First-principles data

formula & symmetry & case & theory & remark & result & expt. \\
\hline
melilite-type Ba$_2$ZnGe$_2$O$_7$ & - & - & hybrid DFT (HSE06) & - & computed band gap 5.04 eV & - \\
Zn$_2$GaO$_2$N & Cmc2$_1$ & - & DFT (r2SCAN) & - & volume 11.8 Å³/atom & - \\
HgCd$_7$Al$_8$Sb$_8$Te$_8$ & P1 & - & HSEsol & - & computed band gap 1.72 eV & - \\
Ba$_2$Rh$_2$Sn & C2/c & - & DFT (r2SCAN) & - & density 7.46 g/cm³; energy above competing phases -4 meV/atom; cohesive energy 4.14 eV/atom; states at Fermi level 0.59 per eV per atom & - \\
Pd$_2$ZrGa & Fm$\bar{3}$m & (1 1 1) surface & DFT (r2SCAN) & - & work function 4.74 eV & - \\
Pd$_7$Au$_5$ & C2/m & (0 0 1) surface & DFT (r2SCAN) & - & surface energy 1.20 J/m2 & - \\
Ti$_2$VPd & P4/mmm & - & DFT (r2SCAN) & - & volume 15.4 Å³/atom & - \\
GdCu2Zn & P63/mmc & - & DFT (r2SCAN) & - & density 8.33 g/cm³; energy above competing phases 21 meV/atom; cohesive energy 3.56 eV/atom; states at Fermi level 0.47 per eV per atom & - \\
CuZnAuSnS$_4$ & I$\bar{4}$ & (1 0 0) surface & r2SCAN+rVV10 & - & surface energy 0.64 J/m2 & - \\
Zn$_2$GeSiP$_4$ & I$\bar{4}$ & - & r2SCAN+rVV10 & - & volume 19.2 Å³/atom & - \\
BaSn(BO3)2 & R-3 & (01-12) surface & DFT (r2SCAN) & - & surface energy 0.83 J/m2 & - \\
NdAg3Te3 & R-3 & (11-26) surface & r2SCAN+rVV10 & - & surface energy 0.51 J/m2 & - \\
TiGeSi & Cmcm & (0 1 0) surface & DFT (r2SCAN) & - & adsorption energy of O by r2SCAN 0.069 eV & - \\
Zr$_{10}$In$_3$Sb$_3$ & Fmm2 & - & DFT (r2SCAN) & - & bulk modulus 112 GPa & - \\
K2RuONCl5 & Pnma & - & r2SCAN+rVV10 & - & density 2.80 g/cm³; energy above competing phases -5 meV/atom; cohesive energy 3.67 eV/atom & - \\
La3RuTl & P63/m & - & DFT (r2SCAN) & - & volume 30.4 Å³/atom & - \\
AgCuZnSnTe$_4$ & I$\bar{4}$ & face: (0 0 1) & a search for surface states (r2SCAN+rVV10) & a narrow gap among heavy atoms, without spin-orbit coupling & computed part of the gap that surface states fill 0.00 eV; computed reach of filled surface states into the gap 0.00 eV; computed reach of empty surface states into the gap 0.00 eV & - \\
CaLaCoNbO$_6$ & Pc & - & DFT (r2SCAN) & - & formation energy -2.94 eV/atom & - \\
Dy$_4$AsTe$_3$ & Cmmm & (2 0 1) surface & DFT (r2SCAN) & on (201), O next to Dy, H to As and Dy & barrier to splitting adsorbed H2O in r2SCAN 0.70 eV; transition-state energy for splitting H2O in r2SCAN -0.131 eV & - \\
NiRhAs$_6$ & C2/m & - & r2SCAN+rVV10 & - & bulk modulus 118 GPa & - \\
RbGe$_3$As$_3$ & Pnma & (0 0 1) surface & DFT (r2SCAN) & - & surface energy 0.27 J/m2 & - \\
Rb$_2$(OH)Br & P2$_1$/m & - & r2SCAN+rVV10 & - & formation energy -1.66 eV/atom & - \\
ZrNiAu & I4mm & - & DFT (r2SCAN) & - & formation energy -0.52 eV/atom & - \\
cubic SrTiO3 & Pm-3m & - & r2SCANh & - & volume 11.8 Å³/atom & volume 11.91 Å³/atom (diffraction) \\
Mn$_3$Pt$_7$ & Cmmm & - & DFT (r2SCAN) & - & computed band gap 0.00 eV & - \\
BiAuTe & C2/m & - & r2SCAN+rVV10 & - & shear modulus 17 GPa; Young's modulus 43 GPa & - \\
Ni5RhIn3Ge3 & Pmm2 & - & DFT (r2SCAN) & - & computed band gap 0.00 eV & - \\
Zr$_2$Co$_2$Ga & Immm & - & DFT (r2SCAN) & - & density 7.69 g/cm³; energy above competing phases 52 meV/atom; cohesive energy 5.13 eV/atom; states at Fermi level 0.67 per eV per atom & - \\
K$_2$LiAlP$_2$ & Ibam & - & r2SCAN+rVV10 & - & volume 22.6 Å³/atom & - \\
Sc$_2$Hf$_3$N$_4$ & P$\bar{3}$m1 & - & DFT (r2SCAN) & - & elongation of the equilibrium shape 1.09; flatness of the equilibrium shape 1; share of the equilibrium shape on its main form of face 98 %; mean surface energy of the equilibrium shape 1.603 J/m²; formation energy of a 5 nm particle -1.698 eV per atom; sphericity of the equilibrium shape 0.81 & - \\
stannite Cu2ZnGeS4 & I-42m & - & DFT (r2SCAN) & - & density 4.41 g/cm³; energy above competing phases -1 meV/atom; cohesive energy 3.68 eV/atom & density 4.354 g/cm³ (stannite, 300 K, X-ray) \\
BaSrCuSi & R3m & - & DFT (PBEsol) & - & volume 32.2 Å³/atom & - \\